DFT results

At the SevenNet-l3i5 (machine-learned potential) level, BaF₆Pt (R3̄m, no. 166) (remark: without LO-TO splitting) shows a highest phonon wavenumber at q = 0 (without LO–TO splitting) of 564 1/cm.

At the DFT (PBEsol) level, Al₂InP₃ (P3m1, no. 156) (3 GPa) (remark: without LO-TO splitting) shows a highest phonon wavenumber at q = 0 (without LO–TO splitting) of 455 1/cm.

According to DFT (PBEsol), NiCu (Pm-3m) (remark: without LO-TO splitting) has a highest phonon wavenumber at q = 0 (without LO–TO splitting) of 276 1/cm.

At the MACE-MPA-0 (machine-learned potential) level, AlGeRe₆ (Pm3̄, no. 200) (remark: without LO-TO splitting) shows a highest phonon wavenumber at q = 0 (without LO–TO splitting) of 295 1/cm.

According to DFT (PBEsol), AuHfZn₂ (F4̄3m, no. 216) (remark: without LO-TO splitting) has a highest phonon wavenumber at q = 0 (without LO–TO splitting) of 165 1/cm.

According to DFT (r2SCAN), GeSi₃ (I4̄2d, no. 122) ([100] axis strained uniaxially by -3%) (remark: without LO-TO splitting) has a highest phonon wavenumber at q = 0 (without LO–TO splitting) of 509 1/cm. Measurements on Si0.75Ge0.25 (diamond-type random alloy, Fd-3m) find a highest zone-centre phonon of 502 cm⁻¹ (film, 300 K, Raman scattering).

At the DFT (r2SCAN) level, Al₆Co₃NiTi₂ (I4mm, no. 107) (remark: without LO-TO splitting) shows a highest phonon wavenumber at q = 0 (without LO–TO splitting) of 390 1/cm.

According to SevenNet-0 (machine-learned potential), Gd₅In (P4/mmm, no. 123) (remark: without LO-TO splitting) has a highest phonon wavenumber at q = 0 (without LO–TO splitting) of 93 1/cm.